hybrid DFT (HSE06) predicts that ordered GaP0.75Sb0.25 (P-43m, no. 215) has a calculated min. direct gap of 1.103 eV. HSE03 gives monoclinic ZrO2 (at 15 GPa) a calculated min. direct gap of 5.645 eV. Experiment gives ZrO2 (monoclinic, P21/c) at ambient pressure a smallest direct gap of 5.3 eV (electron energy loss spectroscopy). DFT-PBEsol predicts that vacancy-ordered double perovskite Cs2ZrBr6 (Fm-3m) has a calculated min. direct gap of 2.742 eV. In experiments on Cs2ZrBr6 (Fm-3m), the optical gap is 3.76 eV (nanostructure, UV-visible absorption onset). DFT-PBEsol gives BeO (Pm-3n, no. 223) (at 15 GPa) a calculated min. direct gap of 5.417 eV. In experiments on BeO (bromellite, P63mc) at ambient pressure, the band gap is 10.2 eV.